{"compound": "α-BiTaO4", "system": "structure from r2SCAN relaxation", "method": "HSE06", "theoretical least direct gap [eV]": 4.49, "experimental value": "BiTaO4 (P-1): band gap 3.06 eV (powder, UV-vis diffuse reflectance)"}
{"compound": "CsInCl3", "space_group": "I4/m", "method": "LDA", "theoretical least direct gap [eV]": 1.61, "experimental value": "optical gap 3.0 eV (charge-ordered distorted double perovskite, 300 K, optical absorbance)"}
{"compound": "FeSi-type OsSi", "space_group": "P213", "system": "on the r2SCAN structure", "method": "mBJ", "theoretical least direct gap [eV]": 0.67, "experimental value": "band gap 0.34 eV (direct)"}
{"compound": "BaMn2As2", "space_group": "I4/mmm", "method": "LAK", "theoretical least direct gap [eV]": 0.99}
{"compound": "Cs3Bi2I6Cl3", "space_group": "P-3m1", "system": "r2SCAN+rVV10 optimized structure", "method": "TASK", "theoretical least direct gap [eV]": 3.02, "experimental value": "band gap 2.07 eV"}
{"compound": "Hg3AsS4Cl", "space_group": "P63mc", "method": "r²SCANh", "theoretical least direct gap [eV]": 2.72}
{"compound": "cubic perovskite SrGeO3", "method": "optB86b-vdW", "theoretical least direct gap [eV]": 0.85, "experimental value": "smallest direct gap 3.5 eV (cubic perovskite)"}
{"compound": "Cs2CuCl4", "space_group": "Pnma", "method": "optB88-vdW", "theoretical least direct gap [eV]": 0.32}
{"compound": "minium (Pb3O4)", "system": "structure from r2SCAN relaxation", "method": "HSE06 with spin-orbit coupling", "theoretical least direct gap [eV]": 2.08}
{"compound": "YAB (YAl3(BO3)4)", "space_group": "R32", "method": "HSE06+D3", "theoretical least direct gap [eV]": 7.49, "experimental value": "optical gap 7.5 eV (ultraviolet transmission cutoff)"}
{"compound": "AgNbO3", "space_group": "Pbcm", "method": "RPBE", "theoretical least direct gap [eV]": 2.31, "experimental value": "band gap 2.8 eV (polycrystal, UV-vis absorption)"}
{"compound": "cubic perovskite KMgF3", "method": "r²SCANh", "theoretical least direct gap [eV]": 9.73}
{"compound": "Cs2Hg6S7", "space_group": "P42nm", "system": "r2SCAN+rVV10 optimized structure", "method": "LAK", "theoretical least direct gap [eV]": 1.24, "experimental value": "band gap 1.63 eV (tetragonal)"}
{"compound": "ferroelectric Sn2P2S6", "system": "structure from r2SCAN relaxation", "method": "HSE06 with spin-orbit coupling", "theoretical least direct gap [eV]": 2.87}
{"compound": "wurtzite AlN", "space_group": "P63mc", "method": "revPBE+D3", "theoretical least direct gap [eV]": 4.30, "experimental value": "band gap 6.2 eV (wurtzite, 300 K, direct)"}
{"compound": "cubic perovskite KNbO3", "method": "optB86b-vdW", "theoretical least direct gap [eV]": 2.21}
{"compound": "SrIn2As2", "space_group": "P63/mmc", "method": "LAK", "theoretical least direct gap [eV]": 0.22}
{"compound": "Cs2Hg3I8", "space_group": "Cm", "system": "r2SCAN+rVV10 optimized structure", "method": "G₀W₀@PBE", "theoretical least direct gap [eV]": 3.02}
{"compound": "rock-salt RbCl", "system": "r2SCAN+rVV10 optimized structure", "method": "HSE06 with spin-orbit coupling", "theoretical least direct gap [eV]": 6.30, "experimental value": "band gap 8.2 eV (NaCl type)"}
{"compound": "CsCuS6", "space_group": "P-1", "method": "r²SCAN0", "theoretical least direct gap [eV]": 3.14, "experimental value": "band gap 2.2 eV"}
{"compound": "Sr2SnS3F2", "space_group": "Pnma", "system": "structure from r2SCAN relaxation", "method": "an optimally tuned hybrid with spin-orbit coupling", "theoretical least direct gap [eV]": 4.09}
{"compound": "wolframite InTaO4", "space_group": "P2/c", "method": "HSE06+D3", "theoretical least direct gap [eV]": 5.63}
{"compound": "scheelite-type SrMoO4", "space_group": "I41/a", "system": "on the r2SCAN structure", "method": "GLLB-SC", "theoretical least direct gap [eV]": 6.00}
{"compound": "NaSb", "space_group": "P21/c", "system": "r2SCAN+rVV10 optimized structure", "method": "r²SCAN0", "theoretical least direct gap [eV]": 1.89, "experimental value": "band gap 0.8 eV (monoclinic, approximate)"}
{"compound": "Tl3CuNb2Se12", "space_group": "P21/c", "method": "B3LYP", "remark": "it relaxed far from the starting structure", "theoretical least direct gap [eV]": 2.29}
{"compound": "Th2Se5", "space_group": "Pbcn", "system": "on the r2SCAN structure", "method": "PBEsol-1/2", "theoretical least direct gap [eV]": 1.14}
{"compound": "SiS2-type BeBr2", "method": "LDA", "theoretical least direct gap [eV]": 5.02}
{"compound": "Cs2AgSbCl6 double perovskite", "space_group": "Fm-3m", "method": "B3LYP", "theoretical least direct gap [eV]": 3.69}
{"compound": "Na2MnGe2Se6", "space_group": "I4/mcm", "system": "r2SCAN+rVV10 optimized structure", "method": "PBE0", "theoretical least direct gap [eV]": 3.08}
{"compound": "CdCl2", "space_group": "R-3m", "method": "MS2", "theoretical least direct gap [eV]": 4.26, "experimental value": "band gap 6.4 eV (single crystal, near-normal-incidence reflectance)"}
{"compound": "Bi4O3(BO3)2", "space_group": "P21/c", "method": "HSE06", "theoretical least direct gap [eV]": 4.09, "experimental value": "band gap 3.02 eV"}
{"compound": "willemite-type Zn2GeO4", "method": "HSE06+D3", "theoretical least direct gap [eV]": 4.13, "experimental value": "band gap 4.4 eV (powder, diffuse reflectance)"}